Computed values

crystal  symmetry  system  method  remark  result  observed
Ca2Li3  P-3m1  -  HISS  -  density of states within about 0.2 eV of the Fermi level 0.424 states/eV per atom  -
ordered Cd0.5Zn0.5Au  P4/mmm, No. 123  -  AM05  -  density of states within about 0.2 eV of the Fermi level 0.237 states/eV per atom; mean Fermi velocity 13.48 10⁵ m/s  -
WPtCaO6  P312, No. 149  -  LDA  without LO-TO splitting  highest zone-center phonon frequency 760 cm⁻¹  -
Rb2NaP  P63/mmc  +1.5% biaxial strain in the (0001) plane  r2SCAN  without LO-TO splitting  highest zone-center phonon frequency 178 cm⁻¹  -
VCl2  C2/m, No. 12  +4.5% shear deformation between [010] and [001]  LDA (VWN)  -  net magnetic moment 0.00 μB per atom  -
Zn3CdSe3Te  Cm, No. 8  under uniaxial strain of -3% in the [001] direction  LDA  -  volume 24.2 Å³ per atom  -
ZnCrF6  R-3  +1.2% uniaxial strain along [0001]  HSE06  -  mean transverse strain -0.588 %  -
ordered Ge0.25Si0.75O2  Pmmm, No. 47  -  PBEsol  -  shear modulus (Hill average) 186.8 GPa; Young's modulus (Hill average) 457.8 GPa; Poisson's ratio (Hill average) 0.225; longitudinal speed of sound in a polycrystal 10.50 km/s; transverse speed of sound in a polycrystal 6.253 km/s  -
ordered Ba0.5Sr0.5Au2  Immm, No. 71  -  HSE06  -  volume 27.5 Å³ per atom  -
Cd3Se2Te  P3m1  +1.5% biaxial strain in the (0001) plane  bond-order (force field)  -  volume 30.1 Å³ per atom  -
AlPtRhMn  F-43m, No. 216  -  MACE-MPA-0 (machine-learned potential)  doubtful: the cell is unstable against strain in DFT  bulk modulus 200 GPa  -
zinc-blende GaSb  F-43m  at 4 GPa  HSE06  -  theoretical smallest direct gap 1.241 eV  GaSb (sphalerite, F-43m) at ambient pressure: band gap = 0.72 eV (at Γ)
hcp Fe  P63/mmc  -  PET-OMAD-S (machine-learned potential)  -  elastic constant C44 154.0 GPa; Poisson's ratio (Hill average) 0.260; longitudinal speed of sound in a polycrystal 7.565 km/s; transverse speed of sound in a polycrystal 4.311 km/s; elastic Debye temperature 666.3 K  Fe (Im-3m): longitudinal speed of sound = 5960 m/s, or 5.96 km/s (298 K, Armco iron); Fe (cubic): transverse speed of sound = 3.23 km/s (0 K); Fe (α, Im-3m): Poisson's ratio = 0.28 (293 K), Debye temperature = 467 K (bulk)
CsPdI3  C2/m  -  SevenNet-0 (machine-learned potential)  doubtful: it relaxed to a cell whose proportions differ from the given one's by over 8%  shear modulus (Hill average) 1.83 GPa; Young's modulus (Hill average) 5.04 GPa; Poisson's ratio (Hill average) 0.380; longitudinal speed of sound in a polycrystal 1.500 km/s; transverse speed of sound in a polycrystal 0.661 km/s; elastic Debye temperature 60.59 K  -
SnPtMgLi  F-43m, No. 216  -  r2SCAN  -  volume 16.7 Å³ per atom  volume = 16.36 Å³/atom (diffraction)
Al5Pt4Rh  P4/mmm, No. 123  at the lattice parameters of RhNi4Al5  r2SCAN  -  theoretical band gap 0.00 eV  -